According to LDA, Sc2In2S [R-3m] (remark: without LO-TO splitting) has a maximum zone-center phonon frequency (no LO-TO splitting) of 391 cm⁻¹.
At the PBEsol level, YRhTe [F4̄3m] shows an E_form of -1.14 eV atom⁻¹.
At the HSE06 level, WCu₂Ni [I4/mmm] shows a V/N of 12.3 Å³ per atom.
According to r2SCAN, In2BiSbSe4 [P2/m] (+1.6% biaxial strain in the (001) plane) has an E_strained − E_unstrained of 2.874 meV per atom and an average in-plane normal stress (+ tensile, − compressive) of 1.027 GPa.
At the PBEsol+U level, Eu₃Bi₂ [P3̄m1] shows a total magnetic moment per atom of 4.20 μ_B/atom.
At the HISS+SOC level, Cs₂CaCd₂S₄ [C2/m] (-1.2% uniaxial strain along [100]) shows a calculated minimum direct energy gap of 3.456 eV.
At the r2SCAN+rVV10 level, PdNi₂Zn [P4/mmm] shows a total magnetic moment per atom of 0.35 μ_B/atom.
At the PBEsol level, Li₃Lu₂ScPt₃Si₃ [Imm2] shows an E_form of -0.90 eV atom⁻¹.
At the non-SCC DFTB (tight binding) level, BN [F4̄3m] (+1.2% uniaxial strain along [111]) shows a calculated bandgap energy of 8.46 eV. When unstrained BN (zincblende, F-43m) is measured, the band gap is 6.4 eV (300 K).
According to v2-sregTM, ZnSiBi₂ [I4̄2d] has an average DOS within approximately ±0.2 eV of the Fermi level of 0.035 states/eV per atom.
At the PET-MAD-S 1.6 (machine-learned potential) level, BaPdSn₃ [Fmm2] shows a V/N of 27.3 Å³ per atom.
At the mTASK level, Al₂S₂Se [Imm2] (on the lattice of Ga2S2Se) shows a calculated minimum direct energy gap of 2.858 eV.
According to HSE06, Mg₃Cu₃S₄Te₂ [P3m1] (at 2 GPa) has an average DOS within approximately ±0.4 eV of the Fermi level of 0.428 states/eV per atom.
According to HSE06, Ca₂LaNbO₆ [I4/m] has an electron band mass of 0.85 m_0.
At the PBEsol level, Si-III (at 3 GPa) shows a V/N of 17.4 Å³ per atom. In experiments on Si (Ia-3) at ambient pressure, the volume is 18.26 Å³/atom (diffraction).
At the PBEsol on HSE06 bands with spin–orbit coupling level, MgInGaO₄ [R3m] (-2% biaxial strain in the (0001) plane) shows a mean mobility of electrons over crystal directions at 300 K of 241.0 cm²/Vs, an average in-plane electron mobility at 300 K (strain plane) of 263.7 cm²/Vs and a μe at 300 K (⊥ strained plane) of 195.5 cm²/Vs.
According to PBEsol, BaY2O4 [Fd-3m] (+1.5% biaxial strain in the (110) plane) has a calculated bandgap energy of 3.28 eV.
At the rMS-RPBEl level, Ni₄Cu₃ [R3] (on the lattice of Pt4Cu3) shows an average DOS within approximately ±0.2 eV of the Fermi level of 0.873 states/eV per atom, a near-EF spin polarization of -54.76 % and a highest spin moment of any atom of 0.663 μ_B.
According to r2SCAN, CdZn3Se4 [P-43m] has a theoretical density of 5.361 g/cc, an avg. NN distance rNN of 2.487 angstrom, an a-axis lattice constant of 5.783 angstrom and an average distance from the Cd site to its 4 nearest neighbors of 2.621 angstrom.
At the HISS level, B2NP [R3m] (-0.75% biaxial strain in the (0001) plane) shows a calculated minimum direct energy gap of 2.901 eV, an E_strained − E_unstrained of 1.818 meV per atom and an average in-plane normal stress (+ tensile, − compressive) of -4.568 GPa.
At the BEEF-vdW level, AgCuTlInTe₄ [I4̄] shows a minimum optical phonon frequency ω_min at the Γ point (imaginary modes negative) of 30.42 cm⁻¹.
According to r2SCAN, ZnIn₂Te₂Se₂ [C2] has an electron band mass of 0.14 m_0.
At the PET-OMAD-S+D3(BJ) (machine-learned potential) level, ScSiSe₃ [R3̄] shows an E_form of -1.04 eV atom⁻¹.
At the PBEsol level, ordered Zn₀.₂Cd₀.₈Se [I4̄] shows a compression modulus of 54 GPa.
According to HSE06, CuInTe₂ [R3m] (remark: doubtful: it includes the strain energy of another functional's geometry) has an E_form of -0.37 eV atom⁻¹. When CuInTe2 (I-42d) is measured, the formation enthalpy is -107.1 kJ/mol.
According to CHGNet 0.3.0 (machine-learned potential), TiMoGe₂Si₂ [Amm2] (-1% uniaxial strain along [001]) has a V/N of 14.9 Å³ per atom.
At the r2SCAN+SOC level, LuAu4In [Cmmm] shows an E_form of -0.57 eV atom⁻¹.
According to r2SCAN, CaGeO₃ perovskite [Pnma] (-0.5% uniaxial strain along [001]) has a V/N of 10.3 Å³ per atom. As measured, unstrained CaGeO3 (Pnma) has a volume of 10.32 Å³/atom (diffraction).
According to r2SCAN, ScTaO4 [P21/c] (remark: without LO-TO splitting) has a maximum zone-center phonon frequency (no LO-TO splitting) of 866 cm⁻¹.
At the r2SCAN level, Sc₂TiGaC [P4/mmm] (remark: without LO-TO splitting) shows a maximum zone-center phonon frequency (no LO-TO splitting) of 615 cm⁻¹.
At the r2SCAN level, AlGa₂SbO₇ [Cm] shows an average distance from the Sb site to its 4 nearest neighbors of 1.854 angstrom.
At the Hartree-Fock level, LiFeSn₂O₆ [R3] (remark: not the ground state) shows a total magnetic moment per atom of 0.50 μ_B/atom.